DFT results

At the HSE06 level, VSi₂ [#70] (-0.5% equibiaxial strain in (100)) shows a lowest optical phonon at the zone centre (negative if imaginary) of 214.2 cm⁻¹.
According to PBE0, W₂SO₅ [#99] (+1.5% equibiaxial strain in (110)) (remark: without LO-TO splitting) has a highest zone-center phonon frequency of 1079 cm-1.
According to PET-MAD-S 1.6 (machine-learned potential), CsYSeTe [#160] has a formation energy of -1.84 eV/atom.
According to HSE06, alpha-B [R-3m] has a computed band gap of 2.16 eV. In the lab, B (phase not stated) shows a band gap of 1.5 eV (approximate).
According to HSE06, Na₂In₂SiGe₃O₁₂ [#1] has a computed smallest direct gap of 4.783 eV.
According to r2SCAN, Ti₃VCN₃ [#160] has a volume of 9.4 Å³/atom.
At the evGW@r²SCAN level, BaPtSe₆ [#2] shows a computed smallest direct gap of 2.418 eV.
At the HSE06 level, InGaAlPTe₃ [#8] shows a computed band gap of 0.86 eV.
According to LDA, RuBr₃ [#12] has a largest spin moment on one atom of 0.735 μB. Experimentally, RuBr3 (BiI3-type honeycomb, R-3) has an ordered moment of 0.74 μB (for Ru, 3 K, neutron powder diffraction).
At the SCAN level, ordered Sn₀.₅Ge₀.₅ [#186] (+0.5% [0001] uniaxial strain) shows a volume of 28.9 Å³/atom.
According to PBEsol, Au₃TaS₃Te [#160] has a hole mass (harmonic mean over directions) of 0.448 m_e, a shear modulus (Hill average) of 20.07 GPa, a Young's modulus (Hill average) of 51.22 GPa, an elastic constant C11 of 69.26 GPa and an elastic constant C12 of 25.13 GPa.
According to optB88-vdW, Ir₂Au [#139] (in the Ir₂Pt lattice) has a density of states within about 0.2 eV of the Fermi level of 1.071 states/eV per atom and a mean Fermi velocity of 3.843 10⁵ m/s.
According to LDA, Cs₂PdH₆ [#225] has a mean electron effective mass of 1.02 m_e.
According to AM05, ZrSi₅N₈ [#166] has a mean electron effective mass of 0.47 m_e.
At the HISS level, TlBr₂I [#12] shows a computed smallest direct gap of 3.143 eV.
According to r2SCAN, Ba4Zn3HgAs4 [P1] has a mean electron effective mass of 0.46 m_e.
At the r2SCAN level, Rb₃BAs₂ [#15] (1.5 GPa) shows a computed smallest direct gap of 2.061 eV.
At the WC level, Sc₃RuAg₂ [#123] (+1% [001] uniaxial strain) shows a density of states within about 0.2 eV of the Fermi level of 0.723 states/eV per atom.
According to vdW-DF2, TiMo₂ [#69] has a volume of 16.8 Å³/atom.
According to r2SCAN, LaY₃P₄ [#221] has a formation energy of -1.83 eV/atom.
According to r2SCAN, SrCa3Rh [Pm-3m] has a computed band gap of 0.00 eV.
According to HSE06, BaAu₂AgZn₂ [#12] has a density of states within about 0.4 eV of the Fermi level of 0.299 states/eV per atom.
According to LDA, Cs₂AgAuTe₂ [#187] (-0.5% [0001] uniaxial strain) has an energy relative to the unstrained cell of 0.100 meV/atom and a uniaxial stress, positive in tension of -0.170 GPa.
At the MACE-MPA-0 (machine-learned potential) level, Nb₃V₃C₅N [#123] shows a formation energy of -0.53 eV/atom.
At the PBEsol level, FeB [#63] (+1.2% equibiaxial strain in (001)) shows a volume of 7.8 Å³/atom. In experiments on unstrained FeB (Pnma), the volume is 8.23 Å³/atom (300 K, diffraction).
According to PBEsol, Sr₂ZnSi₃ [#8] (remark: without LO-TO splitting) has a highest zone-center phonon frequency of 330 cm-1.
According to rVV10, InTe [#160] has a lowest optical phonon at the zone centre (negative if imaginary) of 31.77 cm⁻¹.
At the HSE12 level, MgPdGa [P-6m2] shows a computed band gap of 0.00 eV.
At the HSE06 level, Lu₄InGaN₆ [#10] shows a mean distance from the Lu site to its 6 nearest neighbours of 2.351 Å.
According to r2SCAN, SrCO₃ [#44] has a computed smallest direct gap of 5.448 eV.
According to PBEsol, In₂N [#186] has a volume of 17.0 Å³/atom.
At the vdW-DF level, GaTaO4 [C2/m] (on the lattice of InTaO4) shows a computed band gap of 3.35 eV. Measurements on unstrained GaTaO4 (P2/c) find a band gap of 4.61 eV (powder, diffuse reflectance).